When P substituting for Si (site 6 of 9) in Sn2Si9C (P3m1) (1 in 27) is calculated with GGA-PBEsol, the substitution energy E_sub is 0.31 eV.

When the Cd_Mg defect in hexagonal Mg-La-Zn compound Mg2LaZn3 (P6/mmm, no. 191) (1 out of 12) is calculated with GGA-PBEsol, the D(E) averaged from about 0.4 eV below to about 0.4 eV above E_F is 0.438 states/eV per atom.

We ran r²SCAN on rhombohedral ScLuB2O6 (R-3, no. 148) and found that its ⟨ε_∞⟩ is 3.438, its polarization-averaged long-wavelength refractive index is 1.854 and its optical anisotropy Δn (n_e − n_o) is -0.084.

When orthorhombic LaNaC2O6 (Pmc21, no. 26) is calculated with DD-r2SCANH, the calculated largest gap near E_F is 8.730 eV and the calculated occupied-unoccupied gap is 8.730 eV.

When the Sb_Zr defect in orthorhombic lead zirconium titanium oxide Pb3Zr2TiO9 (Amm2, no. 38) (1 out of 4) is calculated with GGA-PBEsol, the substitution energy E_sub is 7.09 eV.

We ran rev-vdW-DF2 on a sheet of LaBr2 (R3m) (2 layers) and found that its average distance from each atom to its closest neighbor is 3.042 Å, its geometric thickness (center to center of the outermost atoms) is 10.78 Å and its mean interlayer distance is 6.926 Å.

When Zn2Mo3O8 (P63mc) is calculated with HSEsol+SOC (remark: doubtful: this method may have relaxed the cell to another structure than the given one), the calculated largest gap near E_F is 1.684 eV and the calculated occupied-unoccupied gap is 1.684 eV. Experiment gives it a band gap of 1.55 eV (single crystal, photoelectrochemical photocurrent spectrum).

We ran HSE on a freestanding sheet of monoclinic thallium rhenium bromide Tl2ReBr6 (C2/m, no. 12) (1L) (remark: not the ground state) and found that its calculated E_gap is 2.42 eV.

We ran r2SCAN+D3(BJ) on TaNbCSe2 (P3m1) and found that its atomic volume is 17.2 A^3/atom.

We ran GGA-PBEsol on the neutral Hf_Pt defect in tetragonal Hf-Pt-Al compound Hf2PtAl2 (P4/mbm, no. 127) (40-atom supercell) and found that its D(E) averaged from about 0.4 eV below to about 0.4 eV above E_F is 0.520 states/eV per atom.

We ran HSE on Ti6CuTe2 (P-62m) and found that its D(E) averaged from about 0.2 eV below to about 0.2 eV above E_F is 0.381 states/eV per atom.

When Mo3S4Te2 (Cm) is calculated with rVV10, the bulk modulus K is 50 GPa.

When the Sr_La defect in tetragonal lanthanum iridium palladium arsenide LaIrPdAs2 (P4/nmm, no. 129) (1 out of 8) is calculated with r2SCAN+SOC, the D(E) averaged from about 0.4 eV below to about 0.4 eV above E_F is 0.438 states/eV per atom.

We ran EAM (force field) on a (100) slab of tetragonal Au-Ag compound AuAg8 (I4/mmm, no. 139) (slab thickness = 4.3 Å) and found that its specific surface energy is 1.08 J/m².

When a (001)-cut slab of Ta-Rh compound TaRh (t_film ≈ 11 Å, surface ∥ parent {0001}_hex) is calculated with LDA, the work function Φ is 4.76 eV.

When Co2Zr2TiGe4 (Cm) is calculated with r²SCAN, the density is 7.508 g/cc, the average distance from each atom to its closest neighbor is 2.433 Å, the unit-cell parameter a is 10.11 Å, the lattice parameter b is 3.929 Å, the cell length c is 7.573 Å and the lattice angle β of the conventional cell is 110.1 °.

We ran HSE on the (100) surface of Co2NiAgAl4 (Cmmm) (6.0 Å film) and found that its D(E) averaged from about 0.2 eV below to about 0.2 eV above E_F is 0.330 states/eV per atom.

We ran GGA-PBEsol on orthorhombic Ru-Ni-Ga-Al compound RuNiGaAl (Pmmm, no. 47) and found that its E_form is -0.57 eV/atom.

When rhombohedral Zr-Nb-Au compound Zr3Nb3Au2 (R32, no. 155) is calculated with PBEsol+DMFT, the calculated E_gap is 0.00 eV.

We ran r²SCAN on rhombohedral calcium lanthanum nitride Ca2LaN2 (R-3m, no. 166) and found that its E_form is -1.13 eV/atom.

We ran r²SCAN on monoclinic potassium zirconium oxide KZrO3 (C2/m, no. 12) (remark: doubtful: two programs disagree under PBEsol) and found that its E_form is -2.73 eV/atom.

We ran PET-OMat-S (machine-learned potential) on orthorhombic Cu2AsSe2S (Cmc21, no. 36) and found that its isotropic shear modulus μ (Hill approximation) is 14.59 GPa, its polycrystalline Young's modulus (Hill) is 39.72 GPa, its Poisson's ratio (Hill) is 0.361, its speed of sound (longitudinal, polycrystalline) is 3.737 km/s, its speed of sound (shear waves, polycrystal) is 1.741 km/s and its Debye temperature from elastic constants is 206.6 K.

When the Pb_Au defect in tetragonal gold copper indium telluride AuCuIn2Te4 (I-42m, no. 121) (1 out of 5) is calculated with HSE, the calculated largest gap near E_F is 0.408 eV and the calculated occupied-unoccupied gap is 0.000 eV.

When the Br_Se defect in trigonal Sn4NbS8Se2 (P-3m1, no. 164) (1 out of 6) is calculated with HSEsol, the D(E) averaged from about 0.4 eV below to about 0.4 eV above E_F is 0.203 states/eV per atom.